With DFT-r2SCAN, we obtain for MnPb4 in Fmmm (remark: not the ground state) an a of 6.709 Å, a unit-cell parameter b of 6.728 Å, a lattice parameter c of 13.16 Å, a calculated density of 9.884 g cm⁻³, a mean distance to the closest neighbouring atom of 2.929 Å and a shortest Pb–X distance (X in the first shell) of 2.929 Å.

Calculations on BaCaCdSb2 in Cmc2_1 (+3% uniaxial deformation along [100]) with DFT-HSE06 yield an a of 4.901 Å, a unit-cell parameter b of 18.56 Å, a lattice parameter c of 7.435 Å, a calculated density of 5.237 g cm⁻³, a mean distance to the closest neighbouring atom of 3.094 Å and a shortest Ca–X distance (X in the first shell) of 3.181 Å.

With DFT-r2SCAN, we obtain for Ru3Ir4Co in Amm2 (-1.5% uniaxial deformation along [100]) an a of 3.727 Å, a unit-cell parameter b of 7.613 Å, a lattice parameter c of 7.593 Å, a calculated density of 17.43 g cm⁻³, a mean distance to the closest neighbouring atom of 2.633 Å and a shortest Co–X distance (X in the first shell) of 2.619 Å.

In the lab, TiAu (Pmma) shows a = 4.6, b = 2.93, c = 4.85 Å (powder, X-ray diffraction, on the paper's own axes). Calculations on B19 TiAu in Pmma (under an applied pressure of 2.5 GPa) with DFT-PBEsol yield an a of 4.570 Å, a unit-cell parameter b of 2.862 Å, a lattice parameter c of 4.889 Å, a calculated density of 12.72 g cm⁻³, a mean distance to the closest neighbouring atom of 2.777 Å and a shortest Ti–X distance (X in the first shell) of 2.777 Å.

Calculations on TiSnPtS6 in R3 (under biaxial strain of +2% in the (0001) plane) with HSE06+D3 yield an a of 6.216 Å, a lattice parameter c of 17.32 Å, a calculated density of 4.761 g cm⁻³, a mean distance to the closest neighbouring atom of 2.413 Å, a shortest Sn–X distance (X in the first shell) of 2.555 Å and a longest Sn–neighbour distance in the first coordination sphere of 2.564 Å.

With DFT-PBEsol, we obtain for Ti5Co4Al in P4/mmm (under biaxial strain of -1% in the (110) plane) an a of 2.875 Å, a lattice parameter c of 15.96 Å, a calculated density of 6.321 g cm⁻³, a mean distance to the closest neighbouring atom of 2.533 Å, a shortest Al–X distance (X in the first shell) of 2.811 Å and a longest Al–neighbour distance in the first coordination sphere of 2.875 Å.

When SrAl2O4 (P21) is measured, a = 8.444, b = 8.822, c = 5.16 Å (298 K, powder diffraction, on the paper's own axes). With DFT-r2SCAN, we obtain for SrAl2O4 in P21 (-0.5% biaxial strain in the (010) plane) an a of 5.142 Å, a unit-cell parameter b of 8.848 Å, a lattice parameter c of 8.410 Å, a calculated density of 3.575 g cm⁻³, a mean distance to the closest neighbouring atom of 1.859 Å and a shortest O–X distance (X in the first shell) of 1.740 Å.

Calculations on CuGaSi2O6 in R3 (under biaxial strain of -2% in the (0001) plane) with DFT-HSE06 yield an a of 4.650 Å, a lattice parameter c of 13.84 Å, a calculated density of 5.486 g cm⁻³, a mean distance to the closest neighbouring atom of 1.787 Å, a shortest Ga–X distance (X in the first shell) of 1.930 Å and a longest Ga–neighbour distance in the first coordination sphere of 2.126 Å.

Calculations on Pb2ZnWO6 in I4/m (under an applied pressure of 6 GPa) with DFT-HSE06 yield an a of 5.544 Å, a lattice parameter c of 8.040 Å, a calculated density of 10.21 g cm⁻³, a mean distance to the closest neighbouring atom of 2.060 Å, a shortest W–X distance (X in the first shell) of 1.907 Å and a longest W–neighbour distance in the first coordination sphere of 1.915 Å.

Calculations on LaGaN2 in P3_121 (-2.4% uniaxial deformation along [0001]) with DFT-HSE06 yield an a of 5.697 Å, a lattice parameter c of 6.364 Å, a calculated density of 6.590 g cm⁻³, a mean distance to the closest neighbouring atom of 2.044 Å, a shortest La–X distance (X in the first shell) of 2.479 Å and a longest La–neighbour distance in the first coordination sphere of 2.501 Å.

As measured, BaSnO3 (Pm-3m) at ambient pressure has a density of 7.238 g/cm³. As measured, BaSnO3 (cubic perovskite, Pm-3m) at ambient pressure has a = 4.116 Å. With DFT-r2SCAN, we obtain for BaSnO3 in Pm-3m (at 12 GPa) an a of 4.047 Å, a calculated density of 7.616 g cm⁻³, a mean distance to the closest neighbouring atom of 2.191 Å and an average distance from the Sn site to its 6 nearest neighbors of 2.024 Å.

Calculations on Cs2TeCl4Br2 in I4/mmm with DFT-HSE06 yield an a of 7.754 Å, a lattice parameter c of 10.75 Å, a calculated density of 3.571 g cm⁻³ and a mean distance to the closest neighbouring atom of 2.865 Å.

With DFT-HSE06, we obtain for CuInSi2O6 in R3 an a of 4.796 Å, a lattice parameter c of 14.64 Å, a calculated density of 5.646 g cm⁻³, a mean distance to the closest neighbouring atom of 1.828 Å, a shortest Si–X distance (X in the first shell) of 1.768 Å and a longest Si–neighbour distance in the first coordination sphere of 1.818 Å.

Calculations on BaSrPbF6 in Imm2 (-1% uniaxial deformation along [100]) with DFT-HSE06 yield an a of 4.200 Å, a unit-cell parameter b of 6.010 Å, a lattice parameter c of 12.72 Å, a calculated density of 5.646 g cm⁻³, a mean distance to the closest neighbouring atom of 2.549 Å and a shortest Sr–X distance (X in the first shell) of 2.531 Å.

With DFT-r2SCAN, we obtain for In2AsBi in I-42d an a of 6.442 Å, a lattice parameter c of 12.78 Å, a calculated density of 6.433 g cm⁻³ and a mean distance to the closest neighbouring atom of 2.728 Å.

Calculations on GdYAs2 in R-3m with DFT-PBEsol yield an a of 4.086 Å, a lattice parameter c of 20.02 Å, a calculated density of 6.817 g cm⁻³ and a mean distance to the closest neighbouring atom of 2.886 Å.